Ti4N3 (Cmmm), -1.5% uniaxial deformation along [010]; r2SCAN; density of states within about 0.2 eV of the Fermi level: 0.493 states/eV per atom; energy relative to the unstrained cell: 2.249 meV/atom; uniaxial stress, positive in tension: -4.587 GPa
BiCa2Sb2 (Immm), under biaxial strain of +2.4% in the (100) plane; rev-vdW-DF2 (remark: without LO-TO splitting); highest zone-center phonon frequency: 171 cm⁻¹
Sn3Rh4Nb4Sb (P-43m), constrained to the Nb4Rh4Bi3Sb lattice; r2SCAN (remark: without LO-TO splitting); highest zone-center phonon frequency: 197 cm⁻¹
SnGaAl5 (P4/mmm), constrained to the Mg5GaSn lattice; LDA; density of states within about 0.2 eV of the Fermi level: 0.447 states/eV per atom
SnInMg2Sr (I4mm); PET-OMAD-S (machine-learned potential) (remark: without LO-TO splitting); highest zone-center phonon frequency: 231 cm⁻¹
Fr2LuInI6 (Fm-3m); LDA+SOC; volume: 44.6 Å³ per atom
WVTaSi6 (Fmm2); PET-MAD-S 1.6 (machine-learned potential); lowest optical phonon at the zone centre (negative if imaginary): 124.9 cm⁻¹
Zr2Nb5 (R-3m); optB88-vdW; density of states within about 0.2 eV of the Fermi level: 1.750 states/eV per atom
CdMgRb2F6 (Fm-3m), +2.25% (001) biaxial strain, out-of-plane dimension fixed; PBEsol (remark: without LO-TO splitting); highest zone-center phonon frequency: 454 cm⁻¹
Ni6VTiSc4 (C2/m), at 15 GPa; r2SCAN; longest distance from Ti to its first shell of neighbours: 2.531 Å; change in volume: -9.465 %
InZnAgPd (F-43m); r2SCAN; density of states within about 0.2 eV of the Fermi level: 0.267 states/eV per atom; mean Fermi velocity: 13.12 10⁵ m/s
Hg2Cd2MgSe5 (I-4m2), -2.4% uniaxial deformation along [110]; r2SCAN; volume: 28.5 Å³ per atom
LiCsSe (P42/mmc); PET-OMat-S (machine-learned potential); lowest optical phonon at the zone centre (negative if imaginary): -147.1 cm⁻¹
BiHgCsF6 (P312); r2SCAN; volume: 23.2 Å³ per atom
ilmenite TiNiO3; HSE06 (remark: not the ground state; without LO-TO splitting); highest zone-center phonon frequency: 724 cm⁻¹ [lab value: highest zone-centre phonon = 705 cm⁻¹ (powder, Raman spectroscopy)]
HfTiVInC (Pmmm); LDA; density of states within about 0.4 eV of the Fermi level: 0.768 states/eV per atom
CdNa2GeS4 (I-42m); PBEsol; volume: 20.7 Å³ per atom
MgAs2 (P21/m); PBEsol; formation energy: -0.18 eV per atom
Ga5PN3Sb (R3m); HSE06; calculated band gap: 0.00 eV
Ti2ZnN (P63/mmc); r2SCAN (remark: without LO-TO splitting); highest zone-center phonon frequency: 614 cm⁻¹
Ba4N2HCl (R-3m); vdW-DF3-opt2 (remark: doubtful); hole mass (harmonic mean over directions): 1.541 m_e
AgMg3Ca2 (R-3m); PBEsol; volume: 25.3 Å³ per atom
RhRb3F6 (R-3); r2SCAN; mean electronic relative permittivity: 2.248; long-wavelength refractive index (mean over directions): 1.499; birefringence (extraordinary less ordinary index): 0.004
GaRbSbH (P3m1); RPA@r²SCAN; formation energy: -0.39 eV per atom
Hf4CoAg (P4/mmm); PBEsol; lowest optical phonon at the zone centre (negative if imaginary): 51.72 cm⁻¹
AlAg3 (P-6m2); N12-SX; density of states within about 0.2 eV of the Fermi level: 0.146 states/eV per atom
In2NiPd (Fm-3m); HSE06 (remark: doubtful: it includes the strain energy of another functional's geometry); formation energy: -0.43 eV per atom
CdPb3Te2S2 (Pmmm); r2SCAN; highest zone-centre vibration of the computed cell: 159.8 cm⁻¹
Al8Ta3Y (R3m), constrained to the YZr3Al8 lattice; HSE06; calculated band gap: 0.00 eV
Ga2Al3P3As2 (R3m), +1% biaxial strain in the (0001) plane, other dimensions held; PBEsol (remark: doubtful); mean electronic relative permittivity: 10.06; long-wavelength refractive index (mean over directions): 3.172
AuPtIrTi (Pmmm); PET-OMat-S (machine-learned potential); bulk modulus: 218 GPa
chalcopyrite InCuS2, under biaxial strain of +1.5% in the (001) plane; r2SCAN; calculated band gap: 0.29 eV [lab value: unstrained InCuS2 (chalcopyrite, I-42d): band gap = 1.53 eV (300 K)]